Calculated properties

| Formula | Space group | System | Functional | Remark | Result | lab value |
|---|---|---|---|---|---|---|
| tetragonal Mg-In-Sn compound Mg9In2Sn | P4/mmm, #123 | Va(Mg)⁰ defect (site 4 of 4), 24-site supercell | DFT (r2SCAN) | - | DOS within ~0.4 eV of EF 0.387 states/eV per atom | - |
| D022 NbPd3 | I4/mmm | Ca substituting for Nb, 1 in 9 | r²SCAN+SOC | doubtful: it includes the strain energy of another functional's geometry | substitutional energy -0.3 eV | - |
| rhombohedral Mg2IrInO6 (magnesium iridium indium oxide) | R3, #146 | In(Ir)⁰ defect, 40-atom simulation cell, with respect to the elemental phases | vdW-DF-cx | not the ground state; doubtful: it includes the strain energy of another functional's geometry | ΔEf -1.5 eV | - |
| tetragonal Cr-Ni compound CrNi4(101) surface | I4/m, #87 | thickness t = 8.7 Å | SevenNet-0 (machine-learned potential) | - | surface energy γ 2.4 J/m² | - |
| Fe3Al2B2 | Cmmm | - | DFT (r2SCAN) | - | total magnetic moment per atom 0.3 μ_B/atom | - |
| monoclinic Sn2Ge4SeTe5 | Pm, #6 | Sn(Ge)⁰ defect (next to 1 Se and 5 Te), 24-site supercell | DFT (r2SCAN) | - | average outward displacement of the defect's nearest neighbors 0.032 Å; maximum host-atom displacement 0.142 Å | - |
| orthorhombic ZnAlNO(100) surface | Pca21, #29 | thickness t = 11.0 Å | OFR2 | - | CBM depth below vacuum 3.7 eV | - |
| orthorhombic Pd-Pt-Cu-Al compound Pd3PtCu2Al2 | Fmm2, #42 | - | DFT (r2SCAN) | - | formation energy from the elements -0.7 eV per atom | - |
| tetragonal MgZrSb (magnesium zirconium antimonide) | I4/mmm, #139 | (001) slab, thickness t = 22.1 Å | DFT (r2SCAN) | - | electron work function 3.5 eV | - |
| CdZn4Se4Te | R3m | (11-20) surface, 4.1 Å film | hybrid DFT (HSE06) | - | calculated lowest direct bandgap 3.233 eV | - |
| Sc4C3 | I-43d | As substituting for C, 1 in 12 | DFT-PBEsol | - | substitutional energy -0.1 eV | - |
| monoclinic CsRb3Li2Sb2 (cesium rubidium lithium antimonide) | Pm, #6 | - | vdW-DF-C09 | doubtful: it includes the strain energy of another functional's geometry | formation energy from the elements -0.6 eV per atom | - |
| tetragonal ordered Mg0.5Zn0.5O(100) surface | P-4m2, #115 | thickness t = 4.9 Å | PBEsol+D3(BJ) | - | calculated lowest direct bandgap 2.047 eV | Mg0.5Zn0.5O (alloy, P63mc): band gap = 4.5 eV (film) |
| orthorhombic Zr-Fe compound ZrFe12 | Immm, #71 | Va(Fe)⁰ defect (site 3 of 3), 26-site supercell | DFT (r2SCAN) | - | average outward displacement of the defect's nearest neighbors -0.023 Å; maximum host-atom displacement 0.150 Å | - |
| rhombohedral Ta-Nb-Ag compound Ta2NbAg6 | R-3m, #166 | - | vdW-DF-C09 | doubtful: it includes the strain energy of another functional's geometry | energy relative to the composition-weighted average of NbAg2 and TaAg2 in their P6/mmm forms -0.397 meV per atom | - |
| monoclinic Ba4BiTeO | P21/m, #11 | - | hybrid DFT (HSE06) | - | DOS within ~0.4 eV of EF 0.586 states/eV per atom | - |
| tetragonal Nb-W compound Nb2W(001) surface | I4/mmm, #139 | thickness t = 14.6 Å | SG4 | - | electron work function 3.8 eV | - |
| triclinic CuWO4 | P-1 | Hf substituting for Cu, 1 in 4 | hybrid DFT (HSE06) | not the ground state | calculated width of the largest electronic gap close to EF 0.915 eV; calculated HOMO-LUMO gap 0.894 eV; net μ_spin per cell 1 μ_B; maximum spin magnetic moment on a single atom 0.807 μ_B | undoped CuWO4 (triclinic, wolframite-related, P-1): band gap = 2.3 eV (300 K, optical absorption) |
| Mg4Zn4TeSSe6 | Cm | - | DFT-PBEsol | - | mh* (harmonic average over directions) 0.344 m0; energy relative to the composition-weighted average of Mg2Zn2SSe3 and Mg2Zn2TeSe3 in their R3m forms -1.328 meV per atom | - |
| rhombohedral Ga3AlN2P2 | R3m, #160 | C(N) defect (next to 4 Ga), 25% C doping | DFT (r2SCAN) | - | lattice parameter along the a axis 3.490 Å; c 35.46 Å; average distance from the impurity site to the 4 nearest atoms 2.046 Å; per-atom volume change ΔV/V0 0.116 % | - |
| BeAg2SnS4 | I-42m | (100) surface, 7.9 Å film | HISS | - | CBM depth below vacuum 4.3 eV | - |
| rhombohedral KGdTe2 (potassium gadolinium telluride) | R-3m, #166 | H(i)⁰ defect, 28-site supercell | TASK | doubtful: the run may have ended in a false, metastable or unconverged electronic or spin state | net μ_spin per cell 50 μ_B | - |
| tetragonal Ti-Pt-In compound Ti2Pt9In | P4/mmm, #123 | - | PET-OMAD-S (machine-learned potential) | - | volume 15 Å^3/atom | - |
| tetragonal BaCo2N2 (barium cobalt nitride) | I4/mcm, #140 | (101) slab, thickness t = 10.0 Å | DFT (LDA) | - | DOS within ~0.2 eV of EF 0.496 states/eV per atom | - |
| cubic Rb2RuI6 (rubidium ruthenium iodide) | Fm-3m, #225 | (111) slab, thickness t = 6.4 Å | DFT-PBEsol | - | maximum spin magnetic moment on a single atom 1.325 μ_B | - |
| cubic Mn8Co4SiGe3 | P-43m, #215 | - | PBEsol+DMFT | - | maximum dynamically screened moment of a d shell in the paramagnetic state 3.390 μ_B; max. instantaneous d moment 3.578 μ_B | - |
| tetragonal Ta-Ni-Al compound Ta4NiAl | P4/mcc, #124 | - | DFT (r2SCAN) | - | lattice parameter along the a axis 6.291 Å; c 4.956 Å | - |
| tetragonal Pt-Pd-Au compound PtPd4Au4 | I4/mmm, #139 | - | PET-OMAD-S (machine-learned potential) | - | elastic tensor component C44 63.25 GPa; ω_max(Γ) of the simulation cell 181.2 cm⁻¹; polycrystalline Poisson's ratio ν (Hill average) 0.392; polycrystalline P-wave velocity 3.862 km/s; shear sound speed (polycrystalline) 1.629 km/s; ΘD (elastic) 219.4 K | - |
| monoclinic Mg2Cd3Se2Te3(010) surface | Cm, #8 | thickness t = 4.5 Å | DFT (r2SCAN) | - | CBM depth below vacuum 3.2 eV | - |
| monoclinic SrNb2O6 (strontium niobium oxide) | C2/m, #12 | Cl(O) defect (site 1 of 3), 1 out of 18 | DFT (r2SCAN) | - | calculated width of the largest electronic gap close to EF 3.452 eV; calculated HOMO-LUMO gap 0.643 eV | undoped SrNb2O6 (P21/c): band gap = 4.18 eV (powder, UV-vis diffuse reflectance absorption edge) |
| In2Ga2S3Se | - | sheet | DFT-PBEsol | - | mh* (harmonic average over directions) 3.481 m0 | - |
| tetragonal NiGe (nickel germanide) | P4/nmm, #129 | (001) slab, thickness t = 4.8 Å | hybrid DFT (HSE06) | doubtful: the k-mesh, or the interpolation on it, may be too coarse | electron work function 4.6 eV | - |